Bi4O3(BO3)2 in P21/c by PBE => atomic volume 14.1 Å³/atom; vs expt.: volume = 13.55 Å³/atom (diffraction)
YAu₂ in I4/mmm by PET-OMat (a learned potential that was trained on PBE), at its own relaxed structure and not DFT's => atomic volume 21.2 Å³/atom
spinel mercury thioindate by SCAN => atomic volume 23.2 Å³/atom; vs expt.: volume = 22.57 Å³/atom (diffraction)
chromium(III) oxide chloride in Pmmn by MS2 => atomic volume 16.9 Å³/atom
rhombohedral chromic bromide by r²SCAN+rVV10 => atomic volume 26.5 Å³/atom; vs expt.: volume = 25.74 Å³/atom (diffraction)
double perovskite Ba2MgWO6 in Fm-3m by PBE0 => atomic volume 13.3 Å³/atom; vs expt.: volume = 13.32 Å³/atom (diffraction)
TlTaS₃ in Pnma by revTPSS => atomic volume 23.1 Å³/atom; vs expt.: volume = 22.97 Å³/atom (diffraction)
TmAu₃ in Pmmn by HSE06+D3 => atomic volume 18.2 Å³/atom; vs expt.: volume = 18.83 Å³/atom (diffraction)
diamond cubic Si in Fd-3m by PBE => atomic volume 20.5 Å³/atom; vs expt.: volume = 20.02 Å³/atom (diffraction)
zinc hexathiohypodiphosphate in C2/m by rVV10 => atomic volume 20.4 Å³/atom
Bi4Ge3O12 in I-43d by PBE => atomic volume 16.1 Å³/atom; vs expt.: volume = 15.22 Å³/atom (diffraction)
CsCl-type ruthenium monoaluminide by B3LYP => atomic volume 13.5 Å³/atom; vs expt.: volume = 13.39 Å³/atom (diffraction)
TlHgCl3 in Pnma by HSE06 => atomic volume 31.6 Å³/atom
CuCd(SeO3)2 in P21/c by revTPSS => atomic volume 14.5 Å³/atom; vs expt.: volume = 14.13 Å³/atom (293 K, diffraction)
CsCl-type HfCo by PBE0 => atomic volume 16.5 Å³/atom; vs expt.: volume = 15.84 Å³/atom (diffraction)
KV₂O₄(IO₃)₃ in Ima2 by SCAN => atomic volume 14.8 Å³/atom; vs expt.: volume = 15.30 Å³/atom (293 K, diffraction)